DFT results

## Sc5GaN6 in P4/mmm
DFT-PBEsol results
V/N: 11.0 Å³/atom

## IrPt in #221
DFT-PBEsol results
V/N: 14.9 Å³/atom

## Cs2Zn3GeAs4 in #21
PET-OMat-S (machine-learned potential) results
V/N: 27.1 Å³/atom

## CdZn5S3Se3 in #8
DFT (LDA) results
V/N: 21.0 Å³/atom

## YPtBi in #216
DFT-PBE results
V/N: 25.6 Å³/atom

## Na2MoCl3Br3 in #160
PET-OMat-S (machine-learned potential) results
V/N: 31.1 Å³/atom

## CdS in P-6m2
PBE+D3 results
V/N: 20.9 Å³/atom
experiment: CdS (F-43m): volume = 24.81 Å³/atom (diffraction)

## Sr2HfSnO6 in #225
DFT-PBEsol results
V/N: 13.6 Å³/atom

## TaNb2P3 in #10
DFT-PBEsol results
V/N: 15.9 Å³/atom

## Pb3Zn2SeTe4 in C2/m, +0.8% uniaxial strain along [100]
DFT-PBEsol results
V/N: 30.0 Å³/atom

## PdPt3 in #123
EAM (force field) results
V/N: 14.9 Å³/atom

## Hf2BO in R-3m
MACE-MPA-0 (machine-learned potential) results
V/N: 13.2 Å³/atom

## HgAl3 in #187
DFT-r2SCAN results
V/N: 17.9 Å³/atom

## zinc-blende AlP
DFT-r2SCAN results
V/N: 20.5 Å³/atom

## HfSi2C2Sn in #44
DFT-r2SCAN results
V/N: 14.9 Å³/atom

## Cd2HgTe3 in #119, -2.4% biaxial strain in the (001) plane
Stillinger-Weber (force field) results
V/N: 33.1 Å³/atom

## FeCoNi in #156, +1% uniaxial strain along [0001]
DFT-PBEsol results
V/N: 10.7 Å³/atom

## SrHf5 in #10
PET-OMAD-S (machine-learned potential) results
V/N: 23.9 Å³/atom

## Nb2WTiO8 in #6
DFT-PBE results
V/N: 11.5 Å³/atom

## Rh2Sn in #62, +1% uniaxial strain along [010]
DFT-r2SCAN results
V/N: 15.8 Å³/atom
experiment: unstrained Rh2Sn (Pnma): volume = 15.94 Å³/atom (diffraction)

## CaBe2Ge2-type LaNi2As2
DFT-PBE results
V/N: 17.3 Å³/atom

## xanthoconite Ag3AsS3
DFT (LDA) results
V/N: 19.7 Å³/atom
experiment: volume = 21.45 Å³/atom (diffraction)

## BaTi2O5 in #5
SevenNet-0+D3(BJ) (machine-learned potential) results
V/N: 12.9 Å³/atom
experiment: volume = 12.70 Å³/atom (293 K, diffraction)

## ordered InSe0.5S0.5 in #187, +1% biaxial strain in the (0001) plane
PET-MAD-S 1.6+D3(BJ) (machine-learned potential) results
V/N: 28.2 Å³/atom